Simulation summary

We ran r²SCAN+rVV10 on C2STi3 (P6_3/mmc, No. 194) and found that its mass density is 4.76 g cm⁻³, its energy relative to competing phases is -1 meV/atom, its E_coh per atom is 6.86 eV atom⁻¹ and its DOS(EF) is 0.21 per eV per atom.

When ordered Sc0.5Al0.5N (Pna2_1, No. 33) is calculated with HSE06, the computed VBM–CBM gap is 4.32 eV.

We ran r2SCAN on GeInPt (P4/nmm, No. 129) and found that its net magnetic moment μ is 0.00 μB/atom.

We ran r2SCAN on CaC2 (I4/mmm) and found that its cell volume per atom is 15.9 A^3/atom. When CaC2 (P-1) is measured, the volume is 16.32 Å³/atom (diffraction).